{"compound": "Fe3AlO6", "space_group": "Pna21", "method": "r²SCAN+U", "magnetic moment [μB per atom]": 0.0}
{"compound": "Fe2O3", "space_group": "C2/c", "measured": "Fe2O3 (hematite, R-3c): bulk modulus 207 GPa", "method": "r²SCAN+U", "incompressibility [GPa]": 173}
{"compound": "MgZrSe3", "space_group": "I41/amd", "method": "r²SCAN+rVV10", "enthalpy of formation [eV atom⁻¹]": -1.5}
{"compound": "V2MoO4", "space_group": "P4122", "method": "r²SCAN+U", "remark": "not an altermagnet", "current spin polarization P (maximized over direction) [%]": 0.00, "maximum altermagnetic spin splitting [eV]": 0.00, "mean altermagnetic spin-splitting energy ⟨ΔE⟩ [eV]": 0.000}
{"compound": "Nb4O5", "space_group": "Cmmm", "method": "r²SCAN", "magnetic moment [μB per atom]": 0.0}
{"compound": "CoBr2(121) slab", "space_group": "Pna21", "method": "r²SCAN+rVV10", "remark": "may be polar", "E_surf [J/m^2]": 0.5}
{"compound": "ThMnSiH", "space_group": "P4/nmm", "system": "double counting: fixed, bands: pbesol, kelvin: 600", "method": "PBEsol+DMFT at 600 K with a fixed double counting", "magnetic-ion share of the DMFT DOS at the gap edge where that share is smaller (0 if gapless or if a wide band sets the gap) [%]": 0.00}
{"compound": "Na5LiB6O12", "space_group": "C2", "system": "compare: mixture", "method": "RPBE", "volume calculated with the RPBE functional [Å³/atom]": 8.77, "E_form (GGA-RPBE) [eV atom⁻¹]": -2.019}
{"compound": "MoMn3AlAs4", "space_group": "Pm", "method": "r²SCAN+rVV10", "mass per unit volume [g/cm3]": 6.51, "energy relative to the most stable decomposition products [meV/atom]": 113, "crystal binding energy relative to isolated atoms [eV atom⁻¹]": 3.94, "D(EF) [per eV per atom]": 0.34}
{"compound": "Sr3ZnTcO6", "space_group": "R-3c", "method": "r²SCAN", "highest magnetic moment on any atom [μB]": 1.66, "Js [T]": 0.00, "energy advantage of parallel spin alignment over the best alternative arrangement [meV per magnetic atom]": -29}
{"compound": "RbAgFeF6", "space_group": "Cccm", "method": "r²SCAN+U", "highest magnetic moment on any atom [μB]": 3.99, "Js [T]": 0.00, "energy advantage of parallel spin alignment over the best alternative arrangement [meV per magnetic atom]": -118}
{"compound": "Zr3MoN5", "space_group": "C2/m", "method": "r²SCAN", "average volume per atom [Å³/atom]": 12}
{"compound": "K2CrSe3", "space_group": "C2/c", "method": "HSE", "theoretical Eg^dir [eV]": 0.46}
{"compound": "WZ InP", "measured": "InP (F-43m): volume 25.27 Å³/atom (diffraction)", "method": "r²SCAN+rVV10", "average volume per atom [Å³/atom]": 25}
{"compound": "Ni12OsTa7Te12", "space_group": "P2/m", "method": "r²SCAN+rVV10", "average volume per atom [Å³/atom]": 20}
{"compound": "In2WN4", "space_group": "P31", "method": "r²SCAN", "enthalpy of formation [eV atom⁻¹]": -0.2}
{"compound": "CrZrSe3F", "space_group": "P-1", "method": "r²SCAN+rVV10", "enthalpy of formation [eV atom⁻¹]": -1.7}
{"compound": "Hf2TiO5", "space_group": "Pca21", "method": "r²SCAN+U", "average volume per atom [Å³/atom]": 12}
{"compound": "Y3GaO6", "space_group": "P21/m", "method": "r²SCAN", "average volume per atom [Å³/atom]": 13}
{"compound": "Al2SiO5", "space_group": "C2/m", "measured": "Al2SiO5 (Pnma): band gap 9.1 eV (single crystal, XPS valence edge plus core-level electron energy loss onset)", "method": "HSE", "theoretical Eg^dir [eV]": 7.28}
{"compound": "ordered Ti2MnIn0.5Al0.5", "space_group": "P-4m2", "system": "double counting: fixed, bands: pbesol, kelvin: 600", "method": "PBEsol+DMFT at 600 K with a fixed double counting", "magnetic-ion share of the DMFT DOS at the gap edge where that share is smaller (0 if gapless or if a wide band sets the gap) [%]": 0.00}
{"compound": "Co4Ga", "space_group": "R-3m", "method": "r²SCAN", "theoretical band-gap energy [eV]": 0.0}
{"compound": "W3O5", "space_group": "P-3m1", "method": "r²SCAN", "magnetic moment [μB per atom]": 0.0}
{"compound": "HfTiMnC", "space_group": "P4mm", "method": "r²SCAN", "magnetic moment [μB per atom]": 0.4}
{"compound": "RbB2F7(11-1) slab", "space_group": "C2", "method": "r²SCAN", "E_surf [J/m^2]": 0.1}
{"compound": "RuVO4", "space_group": "Cc", "method": "r²SCAN+U", "average volume per atom [Å³/atom]": 10}
{"compound": "Bi2Te", "space_group": "P-3m1", "method": "r²SCAN+rVV10", "mass per unit volume [g/cm3]": 8.63, "energy relative to the most stable decomposition products [meV/atom]": 5, "crystal binding energy relative to isolated atoms [eV atom⁻¹]": 2.68, "D(EF) [per eV per atom]": 0.04}
{"compound": "Re(NH3)2O(OH)2·2H2O", "space_group": "C2", "method": "r²SCAN+rVV10", "rigidity modulus [GPa]": 23, "E [GPa]": 59}
{"compound": "Cu2Mn(PO4)2", "space_group": "P-1", "method": "r²SCAN+U", "remark": "the magnetic order is undecided", "magnetic moment [μB per atom]": 0.0}
{"compound": "CaCr6Sn", "space_group": "Cmcm", "method": "r²SCAN", "theoretical band-gap energy [eV]": 0.2}
{"compound": "Be4SiN4", "space_group": "Cm", "method": "r²SCAN", "incompressibility [GPa]": 226}
{"compound": "YCo3Ti2N4", "space_group": "C2/m", "method": "r²SCAN", "remark": "the magnetic order is undecided", "highest magnetic moment on any atom [μB]": 2.09, "Js [T]": 0.57, "magnitude of the spin polarisation P at the Fermi energy [%]": 46}